Simulation summary

formula, symmetry, case, functional, remark, result, experiment
1T-TiTe₂, -, -, r2SCAN, -, DOS within ~0.2 eV of E_F 0.419 states/eV per atom; mean Fermi speed 4.044 10⁵ m/s, -
GaNi₇As₂, "I4/mmm, tetragonal", "(001) plane strained biaxially by +2%, remaining dimensions unchanged", mBEEF, -, DOS within ~0.2 eV of E_F 0.461 states/eV per atom, -
GaIn₂P₂As, "Immm, orthorhombic", pressure: 5 GPa, r2SCAN, -, DOS within ~0.2 eV of E_F 0.475 states/eV per atom, -
SnCu₂C₂, "Imm2, orthorhombic", -, LDA, -, DOS within ~0.2 eV of E_F 0.337 states/eV per atom, -
Ta₅ZrSi₄, "P4/m, tetragonal", -, r2SCAN, -, DOS within ~0.2 eV of E_F 0.480 states/eV per atom, -
USbTe, "I4/mmm, tetragonal", -, HSE06, -, DOS within ~0.2 eV of E_F 0.343 states/eV per atom; spin polarization ratio near the Fermi energy 58.08 %; largest local spin magnetic moment μ_spin 2.609 μB, "USbTe (tetragonal P4/nmm): ordered moment = 1.93 μB (single crystal, for U, magnetization)"
Ru₇Ni₂, "Immm, orthorhombic", -, optPBE-vdW, -, DOS within ~0.2 eV of E_F 1.187 states/eV per atom, -
A15 RhV₃, -, -, r2SCAN, doubtful, DOS within ~0.2 eV of E_F 0.698 states/eV per atom, -